DFT results

Formula & Space group & Case & Method & Volume [Å³ per atom] & expt. \\
\hline
Ti₄MoWC₄ & Pm & +0.75% (001) biaxial strain & r2SCAN & 12 & - \\
RhSn₂ & I4/mcm & +1% (001) biaxial strain & HSE06 & 20 & unstrained RhSn2 (I4/mcm): volume 19.37 Å³/atom (diffraction) \\